DFT results

r2SCAN gives Ba3Al2Si2 (space group Immm, orthorhombic) (+0.5% biaxial strain in the (001) plane) an a of 4.327 Å, a unit-cell parameter b of 5.167 Å, a lattice parameter c of 19.89 Å, a theoretical density of 3.899 g/cm³, an average nearest-neighbour interatomic distance of 2.978 Å and a shortest Al nearest-neighbour distance of 2.553 Å. When Ba3Al2Si2 (Immm) is measured, a = 4.204, b = 5.081, c = 19.57 Å (diffraction, on the paper's own axes).

r2SCAN gives Ti3Pd3GeSi2 (space group P-62m) an a of 6.449 Å, a lattice parameter c of 3.775 Å, a theoretical density of 7.225 g/cm³, an average nearest-neighbour interatomic distance of 2.516 Å, a shortest Ti nearest-neighbour distance of 2.692 Å and a maximum distance from Ti to its first-shell neighbors of 3.354 Å.